Calculated properties

[DFT-r2SCAN] NiBi3 in Pnma, axes b < a < c (remark: without dispersion, so weakly bound layers or chains may lie too far apart): a = 9.188 Å, lattice constant b = 4.090 Å, c lattice constant = 11.759 Å; vs measured: a = 8.88, b = 4.098, c = 11.485 Å (orthorhombic NiBi3, 300 K, Pnma setting, powder XRD, on the paper's own axes)
[r2SCAN+rVV10] HfO2 (polar orthorhombic Pca2₁) doped with La on 12.5% of the cation sublattice and charge-balanced by vacancies on 3.12% of O sites, (001) film at 0% biaxial strain, one quasi-random Hf28La4O62 cell (remark: not checked against measurements): lattice constant a = 5.269 Å, b = 5.094 Å, c-axis lattice constant = 5.143 Å
[r2SCAN+rVV10] wurtzite GaN with 4.17% Sr and 4.17% Hf on the cation sublattice, stress-free, one quasi-random Ga44Sr2Hf2N48 cell (remark: not checked against measurements): lattice constant a = 3.227 Å, c-axis lattice constant = 5.217 Å
[r2SCAN+rVV10] rutile TiO2 with 1 Mg for Ti and 1 O vacancy in 8 formula units, lowest arrangement found, (110) film at +2% biaxial strain, space group P1, the ideal rutile cell's axes a ≤ b (remark: not checked against measurements; for one orientation of the dopants): a = 4.611 Å, lattice constant b = 4.624 Å, c lattice parameter = 3.042 Å, volume per formula unit = 32.43 Å3, maximum absolute deviation of the lattice angles α, β, γ from 90° = 0.3 deg
[DFT (LDA)] perovskite-phase SrSnO3, (110) film at -2% biaxial strain, space group Pnma, pseudocubic axes a ≤ b (remark: not checked against measurements): a = 4.005 Å, lattice constant b = 4.005 Å, c lattice parameter = 3.926 Å, volume per formula unit = 62.93 Å3, average M–X–M angle between connected octahedra = 154.8 deg, maximum absolute deviation of the lattice angles α, β, γ from 90° = 2.3 deg
[DFT-r2SCAN] La3Ga in Pm-3m, No. 221 (remark: the lattice has imaginary phonons at 295 K in one or more functionals): a = 4.937 Å
[DFT-PBEsol] Sc,Ta-codoped polar orthorhombic HfO2 (Pca2₁) with 6.25% Sc and 6.25% Ta on the cation sites, stress-free, one quasi-random Hf28Sc2Ta2O64 cell (remark: not checked against measurements): lattice constant a = 5.220 Å, b = 5.005 Å, c-axis lattice constant = 5.033 Å
[DFT-r2SCAN] fluorite-type AuGa2: a = 6.0985 Å; vs measured: a = 6.07 Å (fluorite type (C1))
[r2SCAN+rVV10] the 180° domain wall on (11-20) in R3c LiNb0.636Ta0.364O3, the Y wall, one random arrangement of 220 sites: unit-cell edge a of a single domain = 5.116 Å, lattice parameter c of a single domain = 13.81 Å
[DFT-HSE06] Y,Si-codoped polar orthorhombic (Pca2_1) HfO2 with Y on 6.25% and Si on 3.12% of the cation sites and compensating vacancies on 1.56% of the O sites, stress-free, one quasi-random Hf29Y2SiO63 cell (remark: not checked against measurements): lattice constant a = 5.254 Å, b = 5.053 Å, c-axis lattice constant = 5.083 Å
[DFT (LDA)] wurtzite GaN doped with 8.33% Sb on the cation sites, stress-free, one quasi-random Ga44Sb4N48 cell (remark: not checked against measurements): lattice constant a = 3.192 Å, c-axis lattice constant = 5.205 Å
[DFT-PBEsol] layered hexagonal GaN doped with 8.33 cat% La, held flat, stress-free, one quasi-random Ga44La4N48 cell (remark: not checked against measurements): lattice constant a = 3.387 Å, c-axis lattice constant = 4.798 Å
[DFT (LDA)] wurtzite ZnO doped with 16.7% Mg on the cation sites, (0001) film at -1% biaxial strain, one quasi-random Zn40Mg8O48 cell (remark: not checked against measurements): lattice constant a = 3.163 Å, c-axis lattice constant = 5.191 Å
[DFT-r2SCAN] ψ-Au3In2 (remark: the lattice has imaginary phonons at 295 K in one or more functionals): a = 4.629 Å, c lattice constant = 5.714 Å; vs measured: a = 4.537, c = 5.659 Å (X-ray diffraction)
[DFT-PBEsol] Sr2TiO4:Ca (Ruddlesden-Popper structure, 2 Ca in place of Sr per 4 f.u.), lowest arrangement found, stress-free, space group Cm, the ideal Ruddlesden-Popper cell's axes a ≤ b (remark: not checked against measurements; its symmetry isn't settled): a = 3.867 Å, lattice constant b = 3.870 Å, c lattice parameter = 12.281 Å, volume per formula unit = 91.90 Å3, average M–X–M angle between connected octahedra = 174.6 deg
[DFT-PBEsol] wurtzite GaN doped with 25% Sb on the cation sites, stress-free, one quasi-random Ga36Sb12N48 cell (remark: not checked against measurements): lattice constant a = 3.312 Å, c-axis lattice constant = 5.312 Å